{"formula": "Tl2AsF5", "sg": "I4mm", "xc": "LDA", "average volume per atom [Å^3/atom]": 17}
{"formula": "TiWCAs", "sg": "P63mc", "xc": "LDA", "DOS within ~0.2 eV of EF [states/eV per atom]": 0.429}
{"formula": "In2GeTe4", "sg": "C2/m", "xc": "MACE-MPA-0 (machine-learned potential)", "ΔHf [eV atom⁻¹]": -0.2}
{"formula": "intermetallic Ta2Co", "sg": "I4/mcm", "case": "biaxially strained by +2% in the (110) plane", "xc": "r2SCAN", "lowest q = 0 optical phonon frequency ν_opt (minus sign if imaginary) [cm^-1]": 91.15}
{"formula": "V6Nb", "sg": "R-3", "xc": "HSEsol", "remark": "doubtful: it relaxed to a cell whose proportions differ from the given one's by over 8%", "average volume per atom [Å^3/atom]": 13}
{"formula": "intermetallic YRhPtAu", "sg": "Pmmm", "xc": "PBEsol", "polycrystalline transverse sound velocity [km/s]": 2.291, "elastic Debye temperature θD [K]": 296.8}
{"formula": "nickel monogermanide", "sg": "Pm-3m", "xc": "LDA", "average volume per atom [Å^3/atom]": 12, "observed": "NiGe (Pnma): volume 13.40 Å³/atom (diffraction)"}
{"formula": "Nb2MoPt", "sg": "P4/mmm", "xc": "AM05", "average volume per atom [Å^3/atom]": 16}
{"formula": "CdGe2O2Br2", "sg": "C2/m", "xc": "rVV10", "average volume per atom [Å^3/atom]": 21}
{"formula": "In4SbAs3", "sg": "Pm-3m", "xc": "PET-OMAD-S (machine-learned potential)", "average volume per atom [Å^3/atom]": 24}
{"formula": "intermetallic MgNiZn", "sg": "Imma", "case": "lattice fixed to that of MgIrZn", "xc": "SCAN+rVV10", "DOS within ~0.2 eV of EF [states/eV per atom]": 0.413}
{"formula": "Au2POF5", "sg": "Imm2", "case": "lattice fixed to that of Ag2POF5", "xc": "PBEsol", "calculated lowest direct bandgap [eV]": 0.865}
{"formula": "zinc vanadium oxide Zn2VO4", "sg": "C2/m", "xc": "HISS", "maximum spin magnetic moment on a single atom [μ_B]": 0.870}
{"formula": "BaCaAsBr", "sg": "R-3m", "xc": "r2SCAN", "ρ_calc [g/cm³]": 3.935, "average nearest-neighbor distance [Å]": 3.095, "lattice constant a [Å]": 4.995, "mean distance d_avg of the 4 nearest atoms from the As site [Å]": 3.000}
{"formula": "tungsten zirconium carbide WZrC2", "sg": "P-6", "xc": "optB86b-vdW", "DOS within ~0.4 eV of EF [states/eV per atom]": 0.529}
{"formula": "Mg2Zn2Se3S", "sg": "Pc", "xc": "HSE06", "ΔHf [eV atom⁻¹]": -1.2}
{"formula": "intermetallic Pt2AgCu", "sg": "P4mm", "xc": "PBEsol", "calculated bandgap [eV]": 0.0}
{"formula": "GeSi7C8", "sg": "P-4m2", "xc": "PBEsol", "harmonic average of the effective mass of holes over crystal directions [m0]": 0.505, "Hill shear modulus [GPa]": 181.5, "aggregate Young's modulus Y (VRH) [GPa]": 425.8, "elastic constant C11 [GPa]": 494.7, "elastic constant C12 [GPa]": 22.95}
{"formula": "Ga5P4Sb", "sg": "Cm", "xc": "PBEsol", "remark": "without LO-TO splitting", "highest phonon wavenumber at q = 0 (without LO–TO splitting) [cm^-1]": 372}
{"formula": "rubidium gold copper selenide Rb2AuCuSe2", "sg": "C2/m", "case": "under uniaxial strain of +1% in the [100] direction", "xc": "DD-r2SCANH", "calculated bandgap [eV]": 3.1}
{"formula": "intermetallic Sr2IrCu", "sg": "R3m", "xc": "r2SCAN", "DOS within ~0.2 eV of EF [states/eV per atom]": 0.561, "average electron speed at the Fermi level [10⁵ m/s]": 2.618, "Hill shear modulus [GPa]": 12.64, "aggregate Young's modulus Y (VRH) [GPa]": 33.20, "elastic constant C11 [GPa]": 85.95, "elastic constant C12 [GPa]": 32.90}
{"formula": "cesium lithium cadmium selenide CsLiCdSe2", "sg": "I-4m2", "xc": "PBEsol", "harmonic average of the effective mass of holes over crystal directions [m0]": 0.498, "Hill shear modulus [GPa]": 15.11, "aggregate Young's modulus Y (VRH) [GPa]": 37.61, "elastic constant C11 [GPa]": 55.35, "elastic constant C12 [GPa]": 10.07}
{"formula": "intermetallic V4CrFe", "sg": "P4/mmm", "case": "biaxially strained by -1% in the (001) plane", "xc": "HSE06", "calculated bandgap [eV]": 0.0}
{"formula": "thallium tungsten oxide Tl6WO12", "sg": "R-3", "xc": "DD-RSH-CAM", "calculated bandgap [eV]": 1.8}
{"formula": "YMn2Si2", "sg": "Fmmm", "xc": "r2SCAN", "average volume per atom [Å^3/atom]": 16}
{"formula": "hafnium molybdenum tin sulfide HfMoSn2S8", "sg": "C2/m", "xc": "AM05", "calculated bandgap [eV]": 0.0}
{"formula": "tantalum hafnium aluminum boride TaHf2AlB8", "sg": "P6/mmm", "xc": "HSE06", "calculated bandgap [eV]": 0.0}
{"formula": "lithium phosphide Li7P", "sg": "Fm-3m", "xc": "BLYP", "average volume per atom [Å^3/atom]": 17}
{"formula": "orthorhombic caesium tin bromide", "sg": "Pnma", "xc": "r2SCAN", "ΔHf [eV atom⁻¹]": -1.5}
{"formula": "FeCuC5N6O", "sg": "I4mm", "case": "biaxially strained by -1.2% in the (001) plane", "xc": "r2SCAN", "magnetic moment per atom [μB/atom]": 0.1}
{"formula": "MoNi4", "sg": "I4/m", "xc": "LDA (VWN)", "DOS within ~0.4 eV of EF [states/eV per atom]": 1.050}
{"formula": "CsCaInBr2Cl4", "sg": "C2", "xc": "LDA+U", "average volume per atom [Å^3/atom]": 33}